Simulation summary

SOGGA11 gives Sr2CaIn3Bi6 (space group C2/m) a volume of 31.4 Å³/atom.
GGA-PBEsol predicts that monoclinic FeIn2Cu3S6 (space group C2, #5) (remark: not the ground state) has a volume of 19.5 Å³/atom.
MACE-MPA-0 (machine-learned potential) predicts that VFe2Ni (space group R-3m) has a volume of 12.0 Å³/atom.
r²SCAN predicts that delafossite AlAgO2 (space group R-3m, #166) (-0.75% biaxial strain in the (10-10) plane) has a volume of 10.9 Å³/atom. In the lab, unstrained AlAgO2 (P63/mmc) shows a volume of 11.09 Å³/atom (diffraction).
GGA-PBEsol gives Cd4Hg2STe5 (space group P3m1) (-1% biaxial strain in the (0001) plane) a volume of 32.3 Å³/atom.
r²SCAN+SOC predicts that Hf4In2CO (space group P-3m1) has a volume of 17.1 Å³/atom.
PET-OMAD-S (machine-learned potential) predicts that orthorhombic ordered PtSe0.5S0.5 (space group Fmmm, #69) (-1.5% uniaxial strain along [100]) has a volume of 19.6 Å³/atom.
r²SCAN predicts that hexagonal LuNaO2 (space group P6_3/mmc, #194) has a volume of 13.2 Å³/atom.
r²SCAN predicts that orthorhombic Ag2O3 (space group Fdd2, #43) (-3% biaxial strain in the (100) plane) has a volume of 12.0 Å³/atom. Experiment gives unstrained Ag2O3 (Fdd2) a volume of 12.36 Å³/atom (diffraction).
SevenNet-0 (machine-learned potential) gives rhombohedral HfSnO3 (space group R3m, #160) a volume of 14.6 Å³/atom.
r²SCAN50 gives rhombohedral ordered Si0.25Ge0.75 (space group R3m, #160) (-1.5% biaxial strain in the (0001) plane) a volume of 20.9 Å³/atom.
GGA-PBEsol gives cubic Ta2NaKO6 (space group Fm-3m, #225) (-3% biaxial strain in the (001) plane) a volume of 11.9 Å³/atom.
mBEEF gives orthorhombic Ru4Sr2Si2AsP (space group Amm2, #38) (-1% uniaxial strain along [010]) a volume of 18.3 Å³/atom.
PET-OMat-S (machine-learned potential) predicts that cubic FeBa2SbO6 (space group Fm-3m, #225) (remark: not the ground state) has a volume of 13.8 Å³/atom.
HSE predicts that Pb5S4Te (space group R-3m) (-2% biaxial strain in the (11-20) plane) has a volume of 27.3 Å³/atom.
r²SCAN+SOC predicts that ZrAl3-type Pd3In (space group I4/mmm) has a volume of 16.0 Å³/atom.
HSE predicts that tetragonal CuZr2Hf (space group P4/mmm, #123) (+1.6% biaxial strain in the (001) plane) has a volume of 20.5 Å³/atom.
r²SCAN+rVV10 gives antiperovskite Ca3NBi (space group Pm-3m, #221) (at 2 GPa) a volume of 22.5 Å³/atom. Experimentally, Ca3NBi (Pm-3m) at ambient pressure has a volume of 23.36 Å³/atom (diffraction).
MACE-MPA-0 (machine-learned potential) gives tetragonal Bi2O2Te (space group I4/mmm, #139) (-1.6% biaxial strain in the (110) plane) a volume of 20.2 Å³/atom.
PET-OMAD-S (machine-learned potential) predicts that orthorhombic SnHfO4 (space group Pmmm, #47) has a volume of 12.3 Å³/atom.
DFT-LDA predicts that TeAsI (space group P21/m) has a volume of 31.2 Å³/atom.
HSE predicts that tetragonal Cr7Mo (space group I4/mmm, #139) has a volume of 11.7 Å³/atom.
r²SCAN gives tetragonal BeZnSi2Bi4 (space group I-4, #82) a volume of 28.9 Å³/atom.
N12 predicts that cubic ScLiRb2F6 (space group Fm-3m, #225) has a volume of 14.2 Å³/atom.
r²SCAN gives orthorhombic InAl2Y6Zn3 (space group Immm, #71) a volume of 23.7 Å³/atom.
PET-OMat-S (machine-learned potential) gives cubic MgTe (space group F-43m, #216) (+0.8% biaxial strain in the (001) plane) a volume of 34.7 Å³/atom. Experiment gives unstrained MgTe (P63mc) a volume of 33.00 Å³/atom (diffraction).
HSE predicts that tetragonal ordered Hf1.5Ti0.5Pd (space group P4mm, #99) has a volume of 18.6 Å³/atom.
SOGGA11 predicts that Mg2SeTe (space group R-3m) (-0.5% uniaxial strain along [1-100]) has a volume of 23.0 Å³/atom.
GFN1-xTB (tight binding) gives rhombohedral AlGaPAs (space group R3m, #160) (-2% uniaxial strain along [0001]) a volume of 22.0 Å³/atom.
r²SCAN+rVV10 predicts that tetragonal Ni2HfZrGe4 (space group P4mm, #99) has a volume of 15.8 Å³/atom.
MS-PBEl predicts that tetragonal CdRbF2Br (space group P4mm, #99) has a volume of 26.2 Å³/atom.
r²SCAN predicts that tetragonal InO (space group I4/mmm, #139) (+1% biaxial strain in the (001) plane) has a volume of 18.5 Å³/atom.